Calculated properties

According to DFT-PBEsol, Cu2InGaO4 in P-3m1 (-1.2% uniaxial strain along [1-100]) (remark: without LO-TO splitting) has a highest optical phonon frequency at Γ of 726 cm^-1.
According to PET-OMat-S (machine-learned potential), zirconium mononitride in P6_3/mmc (remark: without LO-TO splitting) has a highest optical phonon frequency at Γ of 427 cm^-1.
According to PET-OMat-S (machine-learned potential), Hf4Ir7Co in C2/m (remark: without LO-TO splitting) has a highest optical phonon frequency at Γ of 279 cm^-1.
At the DFT-PBE level, AgInTe2 in P-4m2 (at 1 GPa) (remark: without LO-TO splitting) shows a highest optical phonon frequency at Γ of 169 cm^-1. Measurements on AgInTe2 (I-42d) at ambient pressure find a highest zone-centre phonon of 168 cm⁻¹ (far-infrared reflectivity).
At the PET-OMat-S (machine-learned potential) level, HgPb3STe3 in Pmm2 (remark: without LO-TO splitting) shows a highest optical phonon frequency at Γ of 212 cm^-1.
At the PET-OMat-S (machine-learned potential) level, Ni3Cu3In2 in Pmm2 (remark: without LO-TO splitting) shows a highest optical phonon frequency at Γ of 239 cm^-1.
According to DFT-PBEsol, CdZnTe2 in R3m (remark: without LO-TO splitting) has a highest optical phonon frequency at Γ of 182 cm^-1.
According to SevenNet-0 (machine-learned potential), CoPt2Ni2Si4 in P3m1 (remark: without LO-TO splitting) has a highest optical phonon frequency at Γ of 414 cm^-1.
At the MEAM (force field) level, MnCo3 in Cmmm (remark: without LO-TO splitting) shows a highest optical phonon frequency at Γ of 261 cm^-1.
According to PET-OMat-S (machine-learned potential), CeFeIrP2 in I-4m2 (remark: without LO-TO splitting) has a highest optical phonon frequency at Γ of 358 cm^-1.
At the PET-MAD-S 1.6 (machine-learned potential) level, Te2MoO9 in P4/mmm (remark: without LO-TO splitting) shows a highest optical phonon frequency at Γ of 930 cm^-1.
At the DFT-PBEsol level, CoCuNiSn in F-43m (remark: without LO-TO splitting) shows a highest optical phonon frequency at Γ of 229 cm^-1.
According to SevenNet-l3i5 (machine-learned potential), TaNbSe5 in I4mm (remark: without LO-TO splitting) has a highest optical phonon frequency at Γ of 277 cm^-1.
At the r2SCAN+D3(BJ) level, trigonal tellurium (+0.75% biaxial strain in the (0001) plane) (remark: without LO-TO splitting) shows a highest optical phonon frequency at Γ of 139 cm^-1. Experimentally, unstrained Te (P3221) has a highest zone-centre phonon of 142 cm⁻¹ (Raman).
At the PBE+D3 level, SnSSe in P63mc (+0.75% biaxial strain in the (0001) plane) (remark: without LO-TO splitting) shows a highest optical phonon frequency at Γ of 308 cm^-1.
According to PET-OMAD-S (machine-learned potential), a sheet of SnSb2Te4 (+1.2% biaxial strain in its plane) (remark: without LO-TO splitting) has a highest optical phonon frequency at Γ of 158 cm^-1.
At the PET-OMAD-S (machine-learned potential) level, GaAlAsSb in I212121 (remark: without LO-TO splitting) shows a highest optical phonon frequency at Γ of 344 cm^-1.
According to MACE-MPA-0 (machine-learned potential), NaLiLa2Sn4O12 in Pm (remark: without LO-TO splitting) has a highest optical phonon frequency at Γ of 676 cm^-1.
At the PBE+D3(BJ) level, In3GaSe2S2 in P3m1 (-3% biaxial strain in the (0001) plane, other dimensions held) (remark: without LO-TO splitting) shows a highest optical phonon frequency at Γ of 305 cm^-1.
According to PET-OMat-S+D3(BJ) (machine-learned potential), Cd2SeTe in R3m (-1.2% biaxial strain in the (0001) plane) (remark: without LO-TO splitting) has a highest optical phonon frequency at Γ of 178 cm^-1.
According to rigid-ion Morse (force field), Ca2TiSnO6 in Amm2 (remark: doubtful; without LO-TO splitting) has a highest optical phonon frequency at Γ of 836 cm^-1.
According to r2SCAN+D3(BJ), niobium(V) oxybromide in C2/m (on the lattice of PaOBr3) (remark: without LO-TO splitting) has a highest optical phonon frequency at Γ of 649 cm^-1.
At the PET-MAD-S 1.6 (machine-learned potential) level, anti-NiAs-type niobium mononitride (+1.6% uniaxial strain along [0001]) (remark: without LO-TO splitting) shows a highest optical phonon frequency at Γ of 625 cm^-1.
According to DFT-PBE, RuAsP in Pmn2_1 (-2.25% uniaxial strain along [001]) (remark: without LO-TO splitting) has a highest optical phonon frequency at Γ of 452 cm^-1.
At the GFN1-xTB (tight binding) level, Si5Ge7 in Cm (remark: without LO-TO splitting) shows a highest optical phonon frequency at Γ of 431 cm^-1.
According to DFT (r2SCAN), AgCuAl in P3m1 (at 9 GPa) (remark: without LO-TO splitting) has a highest optical phonon frequency at Γ of 332 cm^-1.
According to SevenNet-0+D3(BJ) (machine-learned potential), a sheet of SnSe2 (remark: without LO-TO splitting) has a highest optical phonon frequency at Γ of 197 cm^-1.
According to optB86b-vdW, HZO in P-4m2 (remark: without LO-TO splitting) has a highest optical phonon frequency at Γ of 654 cm^-1.
According to MACE-MPA-0 (machine-learned potential), Sr3Hf2TaO9 in P4/mmm (remark: without LO-TO splitting) has a highest optical phonon frequency at Γ of 739 cm^-1.
At the PET-OMat-S+D3(BJ) (machine-learned potential) level, stannous oxide in Pmn2_1 (remark: without LO-TO splitting) shows a highest optical phonon frequency at Γ of 465 cm^-1.
According to PBE+D3(BJ), BaCaO2 in R-3m (remark: without LO-TO splitting) has a highest optical phonon frequency at Γ of 533 cm^-1.
At the MACE-MPA-0 (machine-learned potential) level, TaW2 in Fmmm (+1.2% biaxial strain in the (001) plane) (remark: without LO-TO splitting) shows a highest optical phonon frequency at Γ of 181 cm^-1.